Calculated properties

[r2SCAN+rVV10] B4 magnesium sulfide: volume = 22.5 Å³/atom; vs measured: MgS (Fm-3m): volume 17.61 Å³/atom (diffraction)
[r2SCAN] Ga3 La2 Pd5 (Ibam): ratio of the second-greatest to the greatest of the three principal plasma energies = 0.91, share of sunlight that a flat surface absorbs = 39 %, transmittance of daylight through a film 10 nm thick = 30 %, plasmonic quality −ε1/ε2 at 633 nm = 0.28, reflectance at 633 nm = 56 %, contrast of the reflectance between polarisations at 633 nm = 3 points
[r2SCAN] Be1 Li1 N1 (P2₁/c): net magnetic moment = 0.00 μB/atom
[r2SCAN] CuAl2-type iron digermanide(3 1 2) surface: work function = 4.41 eV
[r2SCAN, quasi-harmonic to first order] Hg1 Ni2 Y2 (Cmmm): mean linear thermal expansion at 300 K by r2SCAN = 13.17 10⁻⁶/K, mean linear thermal expansion from 300 to 1000 K by r2SCAN = 13.6 10⁻⁶/K, mean Grüneisen parameter at 300 K by r2SCAN = 1.63, thermal pressure coefficient at 300 K by r2SCAN = 3.33 MPa/K
[r2SCAN+rVV10] Ba3Lu4O9 (R3): density = 8.16 g/cm³, energy above competing phases = -7 meV/atom, cohesive energy = 6.72 eV/atom
[r2SCAN] Cd1 Hg2 Te3 (Cc): density = 7.01 g/cm³, energy above competing phases = 4 meV/atom, cohesive energy = 1.79 eV/atom
[r2SCAN+D4, from the Fermi surface] LaZrRh (P4/nmm): mean plasma frequency = 4.39 eV
[r2SCAN+rVV10] NaSbI4 (C2/m), (310) surface: surface energy = 0.20 J/m2
[r2SCAN] Sc2TeO6 (P42/mnm), temperature: 300, grain: 20: lattice thermal conductivity in its best direction at 300 K by the Boltzmann equation in r2SCAN = 18.80 W/(m K), mean lattice thermal conductivity with one isotope of each element at 300 K by the Boltzmann equation in r2SCAN = 18.62 W/(m K), share of the heat-carrying phonons' scattering that is by four-phonon collisions at 300 K by the Boltzmann equation in r2SCAN = 3.0 %, free path beyond which half of the heat is carried at 300 K by the Boltzmann equation in r2SCAN = 70.3 nm, lattice thermal conductivity along a at 300 K by the Boltzmann equation in r2SCAN = 18.14 W/(m K), lattice thermal conductivity along b at 300 K by the Boltzmann equation in r2SCAN = 18.14 W/(m K)
[r2SCAN+rVV10] Hg1 Pd5 Zn2 (I4/mmm): volume = 14.8 Å³/atom
[r2SCAN with the coupling to phonons] Be1 Cu1 Pd2 (P4/mmm): Sommerfeld coefficient γ in r2SCAN, with any correction for spin-orbit coupling = 2.33 mJ/(mol K²)
[r2SCAN] Mn6Ga2C (P4/mmm): largest atomic moment = 3.86 μB, magnetisation = 0.49 T, size of the spin polarisation at Fermi level = 18 %, lead of parallel spins over the best other order = -78 meV per magnetic atom
[r2SCAN] Ga2Si2O7 (C2/c): computed band gap = 4.70 eV
[r2SCAN+rVV10] Cu2 O7 Pr4 (C2/m): density = 6.81 g/cm³, energy above competing phases = 37 meV/atom
[r2SCAN] Nb1 Rh1 Sb1 (Pnma): formation energy = -0.38 eV/atom
[r2SCAN] alpha′-Ag₃In: computed band gap = 0.00 eV
[r2SCAN] Th2S3-type Ti2O3 (Pnma): bulk modulus = 259 GPa; vs measured: bulk modulus 296 GPa (powder, synchrotron X-ray diffraction in a diamond anvil cell)
[r2SCAN] eta-Hf₃N₂(01-12) surface (R-3m): work function = 3.60 eV
[r2SCAN, Reuss's bound at 300 K] C5 Mo1 Ti4 (R-3m): Reuss bulk modulus at 300 K by r2SCAN = 270.9 GPa
[r2SCAN0] Ca2 O3 Sr1 (P-3m1) (remark: without LO-TO splitting): highest zone-center phonon frequency = 521 cm-1
[r2SCAN] Co5 Ti3 (Cmmm): formation energy = -0.28 eV/atom
[DD-RSH-CAM with spin-orbit coupling] β-NaFeO2-type lithium thioindate: computed band gap = 4.09 eV; vs measured: band gap 3.59 eV (298 K)
[r2SCAN] spinel Ni₂CoO₄ (Fd-3m), wavelength: 633, thickness: 10 (remark: only rough, in a semimetal): ratio of the second-greatest to the greatest of the three principal plasma energies = 1